{"compound": "chalcopyrite ZnSiP2", "system": "temperature: 300", "method": "Boltzmann equation in r²SCAN", "mean lattice thermal conductivity in r2SCAN at 300 K [W/(m K)]": 27.7, "lattice thermal conductivity in its worst direction at 300 K by the Boltzmann equation in r2SCAN [W/(m K)]": 27.57, "ratio of the best direction's lattice thermal conductivity to the worst's at 300 K by the Boltzmann equation in r2SCAN": 1.01, "mean width of the phonons, as a share of their frequency, at 300 K by the Boltzmann equation in r2SCAN [%]": 0.62, "share of the lattice thermal conductivity that is tunnelling between modes at 300 K by the Boltzmann equation in r2SCAN [%]": 0.58}
{"compound": "famatinite-type In0.25Ga0.75N", "system": "temperature: 300", "method": "Boltzmann equation in r²SCAN", "mean lattice thermal conductivity in r2SCAN at 300 K [W/(m K)]": 84.2, "lattice thermal conductivity in its worst direction at 300 K by the Boltzmann equation in r2SCAN [W/(m K)]": 81.87, "ratio of the best direction's lattice thermal conductivity to the worst's at 300 K by the Boltzmann equation in r2SCAN": 1.04, "mean width of the phonons, as a share of their frequency, at 300 K by the Boltzmann equation in r2SCAN [%]": 0.20, "share of the lattice thermal conductivity that is tunnelling between modes at 300 K by the Boltzmann equation in r2SCAN [%]": 0.00, "measured": "In0.25Ga0.75N (alloy, P63mc): thermal conductivity = 2.8 W/(m K) (film, 608 nm, 295 K, time-domain thermoreflectance)"}
{"compound": "Li2 O7 Si3", "space_group": "Cmc21, orthorhombic", "system": "temperature: 300", "method": "Boltzmann equation in r²SCAN", "mean lattice thermal conductivity in r2SCAN at 300 K [W/(m K)]": 3.6, "lattice thermal conductivity in its worst direction at 300 K by the Boltzmann equation in r2SCAN [W/(m K)]": 3.14, "ratio of the best direction's lattice thermal conductivity to the worst's at 300 K by the Boltzmann equation in r2SCAN": 1.44, "mean width of the phonons, as a share of their frequency, at 300 K by the Boltzmann equation in r2SCAN [%]": 3.30, "share of the lattice thermal conductivity that is tunnelling between modes at 300 K by the Boltzmann equation in r2SCAN [%]": 18.00}
{"compound": "Be1 C1 P2", "space_group": "I-42d, tetragonal", "system": "temperature: 300", "method": "Boltzmann equation in r²SCAN", "mean lattice thermal conductivity in r2SCAN at 300 K [W/(m K)]": 143.0, "lattice thermal conductivity in its worst direction at 300 K by the Boltzmann equation in r2SCAN [W/(m K)]": 141.70, "ratio of the best direction's lattice thermal conductivity to the worst's at 300 K by the Boltzmann equation in r2SCAN": 1.03, "mean width of the phonons, as a share of their frequency, at 300 K by the Boltzmann equation in r2SCAN [%]": 0.28, "share of the lattice thermal conductivity that is tunnelling between modes at 300 K by the Boltzmann equation in r2SCAN [%]": 0.34}
{"compound": "thortveitite-type Y2Si2O7", "system": "temperature: 300", "method": "Boltzmann equation in r²SCAN", "mean lattice thermal conductivity in r2SCAN at 300 K [W/(m K)]": 8.3, "lattice thermal conductivity in its worst direction at 300 K by the Boltzmann equation in r2SCAN [W/(m K)]": 5.96, "ratio of the best direction's lattice thermal conductivity to the worst's at 300 K by the Boltzmann equation in r2SCAN": 1.80, "mean width of the phonons, as a share of their frequency, at 300 K by the Boltzmann equation in r2SCAN [%]": 1.73, "share of the lattice thermal conductivity that is tunnelling between modes at 300 K by the Boltzmann equation in r2SCAN [%]": 3.51, "measured": "thermal conductivity = 6.3 W/(m K) (polycrystal, 295 K, steady-state thermoreflectance)"}
{"compound": "BP", "space_group": "P63mc", "system": "temperature: 300", "method": "Boltzmann equation in r²SCAN", "mean lattice thermal conductivity in r2SCAN at 300 K [W/(m K)]": 359.5, "lattice thermal conductivity in its worst direction at 300 K by the Boltzmann equation in r2SCAN [W/(m K)]": 300.46, "ratio of the best direction's lattice thermal conductivity to the worst's at 300 K by the Boltzmann equation in r2SCAN": 1.29, "mean width of the phonons, as a share of their frequency, at 300 K by the Boltzmann equation in r2SCAN [%]": 0.15, "share of the lattice thermal conductivity that is tunnelling between modes at 300 K by the Boltzmann equation in r2SCAN [%]": 0.04, "measured": "BP (F-43m): thermal conductivity = 540 W/(m K)"}
{"compound": "Al1 Ga1 Os3 Si3", "space_group": "P-1, triclinic", "system": "temperature: 300", "method": "Boltzmann equation in r²SCAN", "mean lattice thermal conductivity in r2SCAN at 300 K [W/(m K)]": 8.17, "lattice thermal conductivity in its worst direction at 300 K by the Boltzmann equation in r2SCAN [W/(m K)]": 7.52, "ratio of the best direction's lattice thermal conductivity to the worst's at 300 K by the Boltzmann equation in r2SCAN": 1.19, "mean width of the phonons, as a share of their frequency, in r2SCAN at 300 K [%]": 1.1, "share of the lattice thermal conductivity that is tunnelling between modes at 300 K by the Boltzmann equation in r2SCAN [%]": 2.91}
{"compound": "S1 V1", "space_group": "P63/mmc, hexagonal", "system": "temperature: 300", "method": "Boltzmann equation in r²SCAN", "remark": "without scattering by spins", "mean lattice thermal conductivity in r2SCAN at 300 K [W/(m K)]": 23.0, "lattice thermal conductivity in its worst direction at 300 K by the Boltzmann equation in r2SCAN [W/(m K)]": 21.10, "ratio of the best direction's lattice thermal conductivity to the worst's at 300 K by the Boltzmann equation in r2SCAN": 1.26}
{"compound": "PdF2-type NiF2", "space_group": "Pa-3", "system": "temperature: 300", "method": "Boltzmann equation in r²SCAN", "remark": "without scattering by spins", "mean lattice thermal conductivity in r2SCAN at 300 K [W/(m K)]": 12.81, "lattice thermal conductivity in its worst direction at 300 K by the Boltzmann equation in r2SCAN [W/(m K)]": 12.81, "ratio of the best direction's lattice thermal conductivity to the worst's at 300 K by the Boltzmann equation in r2SCAN": 1.00}
{"compound": "Be2 O3 Pd1", "space_group": "P42/mmc, tetragonal", "system": "temperature: 300", "method": "Boltzmann equation in r²SCAN", "mean lattice thermal conductivity in r2SCAN at 300 K [W/(m K)]": 79.3, "lattice thermal conductivity in its worst direction at 300 K by the Boltzmann equation in r2SCAN [W/(m K)]": 30.67, "ratio of the best direction's lattice thermal conductivity to the worst's at 300 K by the Boltzmann equation in r2SCAN": 3.38, "mean width of the phonons, as a share of their frequency, at 300 K by the Boltzmann equation in r2SCAN [%]": 0.34, "share of the lattice thermal conductivity that is tunnelling between modes at 300 K by the Boltzmann equation in r2SCAN [%]": 0.48}
{"compound": "Li2 N4 S1 Si1", "space_group": "I-4, tetragonal", "system": "temperature: 300", "method": "Boltzmann equation in r²SCAN", "mean lattice thermal conductivity in r2SCAN at 300 K [W/(m K)]": 36.6, "lattice thermal conductivity in its worst direction at 300 K by the Boltzmann equation in r2SCAN [W/(m K)]": 34.38, "ratio of the best direction's lattice thermal conductivity to the worst's at 300 K by the Boltzmann equation in r2SCAN": 1.19, "mean width of the phonons, as a share of their frequency, at 300 K by the Boltzmann equation in r2SCAN [%]": 0.57, "share of the lattice thermal conductivity that is tunnelling between modes at 300 K by the Boltzmann equation in r2SCAN [%]": 0.63}
{"compound": "As1 Be1 Ga1 Te1", "space_group": "R3m, rhombohedral", "system": "temperature: 300", "method": "Boltzmann equation in r²SCAN", "mean lattice thermal conductivity in r2SCAN at 300 K [W/(m K)]": 40.5, "lattice thermal conductivity in its worst direction at 300 K by the Boltzmann equation in r2SCAN [W/(m K)]": 34.84, "ratio of the best direction's lattice thermal conductivity to the worst's at 300 K by the Boltzmann equation in r2SCAN": 1.24, "mean width of the phonons, as a share of their frequency, at 300 K by the Boltzmann equation in r2SCAN [%]": 0.35, "share of the lattice thermal conductivity that is tunnelling between modes at 300 K by the Boltzmann equation in r2SCAN [%]": 0.17}
{"compound": "Lu1 Sc5 Te10 Tl2", "space_group": "C2/m, monoclinic", "system": "temperature: 300", "method": "Boltzmann equation in r²SCAN", "mean lattice thermal conductivity in r2SCAN at 300 K [W/(m K)]": 0.41, "lattice thermal conductivity in its worst direction at 300 K by the Boltzmann equation in r2SCAN [W/(m K)]": 0.22, "ratio of the best direction's lattice thermal conductivity to the worst's at 300 K by the Boltzmann equation in r2SCAN": 2.92, "mean width of the phonons, as a share of their frequency, at 300 K by the Boltzmann equation in r2SCAN [%]": 5.89, "share of the lattice thermal conductivity that is tunnelling between modes at 300 K by the Boltzmann equation in r2SCAN [%]": 38.17}
{"compound": "B4 O8 Si1", "space_group": "C2, monoclinic", "system": "temperature: 300", "method": "Boltzmann equation in r²SCAN", "mean lattice thermal conductivity in r2SCAN at 300 K [W/(m K)]": 54.3, "lattice thermal conductivity in its worst direction at 300 K by the Boltzmann equation in r2SCAN [W/(m K)]": 48.46, "ratio of the best direction's lattice thermal conductivity to the worst's at 300 K by the Boltzmann equation in r2SCAN": 1.26, "mean width of the phonons, as a share of their frequency, at 300 K by the Boltzmann equation in r2SCAN [%]": 0.47, "share of the lattice thermal conductivity that is tunnelling between modes at 300 K by the Boltzmann equation in r2SCAN [%]": 0.43}
{"compound": "Be1 S1 Se7 V4", "space_group": "R3m, rhombohedral", "system": "temperature: 300", "method": "Boltzmann equation in r²SCAN", "remark": "without scattering by spins", "mean lattice thermal conductivity in r2SCAN at 300 K [W/(m K)]": 9.9, "lattice thermal conductivity in its worst direction at 300 K by the Boltzmann equation in r2SCAN [W/(m K)]": 9.82, "ratio of the best direction's lattice thermal conductivity to the worst's at 300 K by the Boltzmann equation in r2SCAN": 1.02}
{"compound": "B2AsP", "space_group": "I-42d", "system": "temperature: 300", "method": "Boltzmann equation in r²SCAN", "mean lattice thermal conductivity in r2SCAN at 300 K [W/(m K)]": 258.6, "lattice thermal conductivity in its worst direction at 300 K by the Boltzmann equation in r2SCAN [W/(m K)]": 257.09, "ratio of the best direction's lattice thermal conductivity to the worst's at 300 K by the Boltzmann equation in r2SCAN": 1.02, "mean width of the phonons, as a share of their frequency, at 300 K by the Boltzmann equation in r2SCAN [%]": 0.12, "share of the lattice thermal conductivity that is tunnelling between modes at 300 K by the Boltzmann equation in r2SCAN [%]": 0.09}